## ZrSn2SiO8 [Cmm2]
PBEsol results
theoretical direct band gap: 1.984 eV

## MgZnO2 [Cm]
HSE06@PBE results
theoretical direct band gap: 3.468 eV
measured: MgZnO2 (alloy, P63mc): band gap = 4.5 eV (film)

## InGaZnO4 [R3m]
PBEsol+D3(BJ) results
theoretical direct band gap: 1.233 eV
measured: InGaZnO4 (R-3m): band gap = 3.5 eV (single crystal)

## SnGeSTe [Cm]
PBEsol results
remark: doubtful: this method may have relaxed the cell to another structure than the given one
theoretical direct band gap: 0.189 eV

## Lu4ScGaAl2O12 [R3], +2.4% uniaxial strain along [1-100], other dimensions held
PBE results
theoretical direct band gap: 3.599 eV

## wurtzite aluminum antimonide, +2.4% biaxial strain in the (0001) plane, other dimensions held
GW (G0W0@LDA) results
theoretical direct band gap: 0.895 eV
measured: unstrained AlSb (zincblende, F-43m): smallest direct gap = 2.3 eV (295 K, critical point E0, electroreflectance)

## In6TeSSe4 [Cm], -3.6% biaxial strain in the (001) plane
HSE06@PBE results
theoretical direct band gap: 1.895 eV

## Pb2HfTiO6 [P4mm]
mBJ results
theoretical direct band gap: 2.851 eV

## HInO2 [Pnnm], on the lattice of HGaO2
WC results
theoretical direct band gap: 3.405 eV
measured: HInO2 (Pmn21): optical gap = 3.7 eV (at an unstated temperature, by diffuse reflectance, on a powder)

## scandium chloride [R-3]
HSE06+D3(BJ) results
theoretical direct band gap: 5.368 eV

## Na3As [Fm-3m]
HSEsol results
theoretical direct band gap: 0.815 eV

## příbramite (copper antimony diselenide) [Pnma], -1% biaxial strain in the (010) plane
PBE results
theoretical direct band gap: 0.590 eV

## Ge2SbAsSe5 [P3m1]
HSE06@PBE results
theoretical direct band gap: 0.401 eV

## Na2In2S3 [C2/m], -0.8% biaxial strain in the (010) plane
PBE0@PBE results
theoretical direct band gap: 2.780 eV

## WMoTe4, sheet, +1.2% biaxial strain in its plane
HSE06@PBE results
theoretical direct band gap: 1.439 eV

## Pb2SnTiO6 [R3m]
HSE06 results
theoretical direct band gap: 4.241 eV

## YAl2N3 [P-3m1]
LDA (VWN)+SOC results
theoretical direct band gap: 1.363 eV

## Ga2AlN3 [P3m1]
HSE06@PBE results
theoretical direct band gap: 3.840 eV
measured: Ga2AlN3 (alloy, P63mc): band gap = 4.09 eV (film, photoluminescence peak)

## Ruddlesden-Popper Sr2TiO4 [I4/mmm], at 5 GPa
HSE06 results
theoretical direct band gap: 3.644 eV

## zirconium titanate [P21]
GW (G0W0@PBE) results
theoretical direct band gap: 4.077 eV
measured: ZrTiO4 (alloy, Pbcn): band gap = 3.65 eV (diffuse reflectance at room temperature)

## Ba2PbGeF12 [C2/m], -4.5% uniaxial strain along [010]
PBEsol results
theoretical direct band gap: 3.267 eV

## Cd4S3Se [P3m1]
HSE06@PBE results
theoretical direct band gap: 1.498 eV

## HfZrSnS6 [P3m1], -2% biaxial strain in the (0001) plane
HSE06@PBE results
theoretical direct band gap: 2.359 eV

## Sc3Ga5BAl3N12 [P31m], -3% biaxial strain in the (10-10) plane
PBE0 results
theoretical direct band gap: 4.182 eV